First-principles data

According to DFT (r2SCAN), IrRh$_2$Te$_3$S$_6$ (space group C2/m) has a formation energy from the elements of -0.34 eV atom⁻¹.
At the AM05 level, ordered RhGa$_{0.25}$Al$_{0.75}$ (space group P4/mmm) (remark: doubtful: it includes the strain energy of another functional's geometry) shows a formation energy from the elements of -1.00 eV atom⁻¹.
At the SevenNet-l3i5+D3(BJ) (machine-learned potential) level, Ta$_2$Se$_5$ (space group C2/c) shows a formation energy from the elements of -0.53 eV atom⁻¹.
According to DFT (r2SCAN), Pb$_2$Sb$_2$O$_4$IBr (space group Pm) has a formation energy from the elements of -1.31 eV atom⁻¹.
According to PET-OMat-S+D3(BJ) (machine-learned potential), Cd$_4$Mg$_2$STe$_5$ (space group P3m1) has a formation energy from the elements of -0.56 eV atom⁻¹.
At the hybrid DFT (HSE06) level, ordered GaP$_{0.75}$As$_{0.25}$ (space group P3m1) shows a formation energy from the elements of -0.49 eV atom⁻¹.
At the DFT (r2SCAN) level, CsNa$_2$Sb (space group Fm-3m) shows a formation energy from the elements of -0.51 eV atom⁻¹.
At the DFT-LDA level, SbPO$_4$ (space group Cmcm) shows a formation energy from the elements of -2.21 eV atom⁻¹.
According to r²SCAN+D3(BJ)+SOC, H$_2$InCl$_5$ (space group P1) has a formation energy from the elements of -0.94 eV atom⁻¹.
At the PET-OMAD-S (machine-learned potential) level, ZrRhSi (space group Pnma) shows a formation energy from the elements of -1.17 eV atom⁻¹.
At the DFT-LDA level, PbSi$_6$C$_2$Ge$_5$ (space group R3m) shows a formation energy from the elements of 0.34 eV atom⁻¹.
According to mBEEF, AgInTe$_2$ (space group P-4m2) has a formation energy from the elements of -0.38 eV atom⁻¹. In experiments on AgInTe2 (I-42d), the formation enthalpy is -115.1 kJ/mol (powder, 298 K, solid-state EMF at 420-489 K).